Simulation summary

trigonal WSiC2 in P3m1, +0.75% equibiaxial strain in (0001) / PBE / electronic DOS in a window of about ±0.2 eV centered on the Fermi energy 0.258 states/eV per atom / Fermi-surface average of vF 4.705 10⁵ m/s / energy relative to the unstrained structure 1.874 meV/atom / direction-averaged in-plane stress σip (positive for tension) 3.451 GPa
monoclinic WTaC in C2/m / MACE-MPA-0 (machine-learned potential) (remark: without LO-TO splitting) / ω_max(Γ) 574 1/cm
trigonal ordered W0.5Mo0.5N in P3m1, +2.25% [0001] uniaxial strain, lateral dimensions fixed / PBEsol / wavenumber of the lowest-lying optical phonon at the Brillouin zone centre (negative if imaginary) 97.08 1/cm
HgZnSeTe in R3m, -1% biaxial strain in the (10-10) plane / LDA (remark: without LO-TO splitting) / ω_max(Γ) 187 1/cm
cubic CuCl2 in Fm-3m / MACE-MPA-0 (machine-learned potential) (remark: doubtful: it includes the strain energy of another functional's geometry) / ΔHf -0.17 eV per atom; vs experiment: CuCl2 (C2/m): formation enthalpy -220.1 kJ/mol (298 K)
trigonal ZnCd5O6 in P-3m1, under 5 GPa / LDA / mean atomic volume 11.5 A^3/atom
rhombohedral InSbSe3 in R3m, +1.5% equibiaxial strain in (0001) / MACE-MPA-0+D3(BJ) (machine-learned potential) (remark: without LO-TO splitting) / ω_max(Γ) 209 1/cm
orthorhombic InCa2Ge in Fmmm / PBE / mean atomic volume 26.0 A^3/atom
trigonal K3Cl2Br in P-3m1, -2% equibiaxial strain in (0001) / PBE0 / calculated band gap 6.56 eV
orthorhombic TaO2 in Pbca / PBE / mean atomic volume 10.9 A^3/atom; vs experiment: TaO2 (I41/a): volume 11.31 Å³/atom (diffraction)
anatase-type ZrO2 / MACE-MPA-0 (machine-learned potential) / mean atomic volume 15.0 A^3/atom; vs experiment: ZrO2 (P21/c): volume 11.73 Å³/atom (298 K, diffraction)
trigonal ordered GaTe0.25Se0.25S0.5 in P3m1 / PBE+D3(BJ) (remark: without LO-TO splitting) / ω_max(Γ) 320 1/cm
tetragonal AlFeLa2O6 in P4/mmm, under 10 GPa / PBE (remark: doubtful) / largest local magnetic moment (spin contribution) 2.064 Bohr magnetons
trigonal HfSi3C4 in P3m1, fixed TiSi3C4 cell / PBEsol / calculated smallest valence-to-conduction band gap at the same k-point 0.846 eV
orthorhombic ordered W0.5Mo0.5S0.5Te1.5 in Pmc2_1, +1% equibiaxial strain in (001) / HSE06@PBE (remark: doubtful: the step to a band edge, which was taken from another method's bands, may not hold here) / calculated smallest valence-to-conduction band gap at the same k-point 1.251 eV
orthorhombic ordered Mg0.25Zn0.75S in Pmm2, (001) biaxial strain, ε∥ = +3%, ε⊥ = 0 / PBE / average electron effective mass 0.18 m_0
Al6P3As2Sb in P3m1 / PET-OMAD-S (machine-learned potential) / mean atomic volume 22.5 A^3/atom
MnP-type FeAs in Pnma / r2SCAN / largest local magnetic moment (spin contribution) 1.676 Bohr magnetons; vs experiment: ordered moment 0.5 μB (orthorhombic MnP-type, powder, for Fe, 12 K, neutron diffraction)
rhombohedral In2GaScO6 in R3 / PBE / orientationally averaged effective hole mass (harmonic average) 2.041 m_0
α-rhombohedral B, under uniaxial strain of +1.5% in the [1-100] direction / LDA / wavenumber of the lowest-lying optical phonon at the Brillouin zone centre (negative if imaginary) 497.2 1/cm
hexagonal Fe3Zr2Ge in P6_3/mmc, (0001) biaxial strain, ε∥ = -3.6%, ε⊥ = 0 / LDA / net magnetization 0.54 μB per atom
ordered Hf0.5Zr0.5Se2, two-dimensional (2D) nanosheet, +1.2% in-plane uniaxial strain perpendicular to the shortest lattice vector / PBEsol / in-plane lateral strain -0.220 %
hexagonal PtWS2Te2 in P-6m2 / PBE (remark: doubtful: it includes the strain energy of another functional's geometry) / ΔHf 0.13 eV per atom
CsK3Cl4 in Pm-3m, +1.6% biaxial strain in the (001) plane, other dimensions held / PBE / energy relative to the unstrained structure 1.702 meV/atom / direction-averaged in-plane stress σip (positive for tension) 0.548 GPa